According to PET-OMat-S (machine-learned potential), manganese arsenide (Mn₂As) (space group P4/nmm, no. 129) has an E_f of -0.19 eV/atom.
According to PBEsol, hafnium tungsten oxide (HfWO₅) (space group I4mm, no. 107) has an E_f of -2.64 eV/atom.
At the SevenNet-0 (machine-learned potential) level, intermetallic Co₄HfZrNi₄ (space group Cmmm, no. 65) shows an E_f of -0.12 eV/atom.
At the r²SCAN level, SiGe₅P₈ (space group Pm, no. 6) shows an E_f of 0.21 eV/atom.
At the PBEsol level, La2ZnPbSi2 (space group Imm2) shows an E_f of -0.52 eV/atom.
According to PBE+D3(BJ), CaYNH₂ (space group P6̄m2, no. 187) has an E_f of -0.39 eV/atom.
According to PET-OMat-S (machine-learned potential), BaCrSTe (space group Pmm2, no. 25) has an E_f of -0.99 eV/atom.
At the LDA level, intermetallic LaSn₂Pb (space group P4/mmm, no. 123) shows an E_f of -0.55 eV/atom.
According to PBE, Sr3FeIrO6 (space group R-3c) (remark: doubtful: it includes the strain energy of another functional's geometry) has an E_f of -2.15 eV/atom.
According to PBE+rVV10L, NaAgI₂O₆ (space group Pc, no. 7) (remark: doubtful: it includes the strain energy of another functional's geometry) has an E_f of -0.70 eV/atom.
At the rev-vdW-DF2 level, Sn₄SSe₂Te (space group Pm, no. 6) shows an E_f of -0.44 eV/atom.
At the optB86b-vdW level, Sn₂C₃Si₃ (space group P3m1, no. 156) (remark: doubtful: it includes the strain energy of another functional's geometry) shows an E_f of 1.15 eV/atom.
Experimentally, CaTiO3 (Pnma) has a formation enthalpy of -1660.6 kJ/mol (298 K). At the WC level, CaTiO3 (space group R3m) (remark: doubtful: it includes the strain energy of another functional's geometry) shows an E_f of -3.20 eV/atom.
According to PBE, zirconium tantalum nitride (ZrTa₂N₃) (space group P3̄m1, no. 164) has an E_f of -1.17 eV/atom.
At the PBE+D3(BJ) level, Ga₄SeS₃ (space group P3m1, no. 156) shows an E_f of -0.67 eV/atom.
At the PBEsol level, Sc3GaN4 (space group R-3m) shows an E_f of -1.60 eV/atom.
At the LDA level, aluminum indium nitride (Al₂InN₃) (space group C2/m, no. 12) shows an E_f of -1.08 eV/atom.
According to SevenNet-l3i5 (machine-learned potential), CuBiCl4 (space group Cmmm) has an E_f of -0.78 eV/atom.
At the PET-OMAD-S (machine-learned potential) level, Ti₄S₇Se (space group R3m, no. 160) shows an E_f of -1.32 eV/atom.
At the LDA level, W₂SSe₂Te (space group P3m1, no. 156) shows an E_f of -0.56 eV/atom.
At the PBEsol level, tin silicide (Sn₃Si₅) (space group R3m, no. 160) shows an E_f of 0.13 eV/atom.
At the SevenNet-0+D3(BJ) (machine-learned potential) level, NaYOS (space group Pmm2) shows an E_f of -2.15 eV/atom.
In experiments on Ge2Bi2Te5 (P-3m1), the formation enthalpy is -210 kJ/mol (powder, 298 K, EMF of concentration cells). According to LDA, Ge₂Bi₂Te₅ (space group Cm, no. 8) has an E_f of -0.09 eV/atom.
According to LDA, L21 ScAg₂In (remark: doubtful: it includes the strain energy of another functional's geometry) has an E_f of -0.34 eV/atom.
According to PBEsol, barium zinc fluoride (BaZnF₄) (space group R3̄m, no. 166) has an E_f of -2.90 eV/atom.
At the PBE level, cubic double perovskite Pb₂ScTaO₆ shows an E_f of -2.36 eV/atom.
According to AM05, CuAl2-type Ta2Ni (space group I4/mcm) (remark: doubtful: it includes the strain energy of another functional's geometry) has an E_f of -0.25 eV/atom.
According to PBE, Ca₃PVO₇ (space group I4mm, no. 107) has an E_f of -2.49 eV/atom.
According to PET-OMAD-S+D3(BJ) (machine-learned potential), Sb₂SeTe₂ (space group C2/m, no. 12) has an E_f of -0.13 eV/atom.
At the PBEsol level, CdZnO2 (space group Pmc21) shows an E_f of -1.25 eV/atom.
According to r²SCAN, Si6C5Ge (space group P31m) has an E_f of -0.06 eV/atom.
At the PBEsol level, magnesium zinc selenide (MgZnSe₂) (space group P3m1, no. 156) shows an E_f of -0.90 eV/atom.